Computed values

formula	space group	theory	calculated band gap [eV]	measured
palladium disulfide	No. 61	r2SCAN+rVV10	0.43	-
ordered ZnSe0.75S0.25	No. 160	HSE06 hybrid DFT	2.48	-
BaTi4N4	No. 65	r2SCAN meta-GGA	0.00	-
Ag2Hg2PdF18	No. 147	HSEsol	3.00	-
InGaAl4Te6	Cm	HSE06+D3	1.06	-
germanium difluoride	No. 19	r2SCAN+D4	4.49	-
AuSeO3	No. 2	optB86b-vdW	1.07	-
Mn2SiB2	No. 65	r2SCAN meta-GGA	0.00	-
CdIn2SnP4	No. 121	HSE06 hybrid DFT	1.30	-
Ba2Ta2O7	No. 139	HSE06 hybrid DFT	3.73	-
Ba3GeTe	No. 62	HSE06 hybrid DFT	0.00	-
LiVO2	No. 8	HSE06 hybrid DFT	2.55	-
LiVMo2S6	P63/mcm	HSE06 hybrid DFT	1.46	-
RbPb4(AsO4)3	No. 173	an optimally tuned hybrid with spin-orbit coupling	5.27	-
BeGa2O4	No. 9	HSE06 hybrid DFT	4.94	-
Cs2Ba25Ti2O28	No. 107	HSE06 hybrid DFT	0.00	-
Sc4AsSe3	I4/mmm	r2SCAN meta-GGA	0.00	-
In3AsSe3	Pmm2	G0W0 with spin-orbit coupling	1.22	-
HfW2O2Se4	No. 164	HSE06 hybrid DFT	1.92	-
ordered Mg0.5Cd0.5BeS2	No. 4	HSE06 hybrid DFT	4.19	-
Sc4In2O	I4/mmm	r2SCAN meta-GGA	0.00	-
Cd6Zn(SH)S6Cl	No. 31	HSE06 hybrid DFT	2.44	-
Sr2AgAsTe	No. 194	DD-RSH-CAM with spin-orbit coupling	1.14	-
Hg10Zn6BeTcO18	No. 1	r2SCAN meta-GGA	1.10	-
MgHf2ZnAl8	Imm2	r2SCAN meta-GGA	0.00	-
TiMoTc	No. 65	r2SCAN meta-GGA	0.00	-
KTiO(OH)3	No. 148	HSE06 hybrid DFT	6.77	-
lead dioxide	No. 129	HSE06 hybrid DFT	1.98	PbO2 (β, P42/mnm): optical gap 1.7 eV
alpha-strontium metasilicate	No. 15	HSE06 hybrid DFT	6.42	-
PbBAsO5	P31	r2SCAN meta-GGA	4.29	-
ordered Ga0.75Al0.25N	No. 38	HSE06 hybrid DFT	3.55	Ga0.75Al0.25N (alloy, P63mc): band gap 3.95 eV (film, 106 nm, 300 K, spectroscopic ellipsometry)
Na2ScGaSe4	No. 10	HSE06 hybrid DFT	2.07	-